| Crystal | Space group | Method | Largest local spin magnetic moment μ_spin [Bohr magnetons] | lab value |
|---|---|---|---|---|
| triclinic MnNaO2 | P-1 | LDA+U | 3.637 | ordered moment = 2.92 μB (for Mn, neutron powder diffraction) |
| GdI3O9 | P21/c | revPBE0 | 6.842 | - |
| trigonal Mn6SSe4Te | P3m1 | DFT-r2SCAN | 4.484 | - |
| BaIrSiO6 | P312 | DFT-HSE06 | 1.582 | - |
| tetragonal MnK2CsO4 | I-42m | mBJ | 1.392 | - |
| orthorhombic Mn2La2O5 | Pbam | DFT-r2SCAN | 3.859 | - |
| Mg7MnO8 | P4/mmm | OFR2 | 4.445 | - |
| trigonal RhIrCaO6 | P-31m | DFT-HSE06 | 1.111 | - |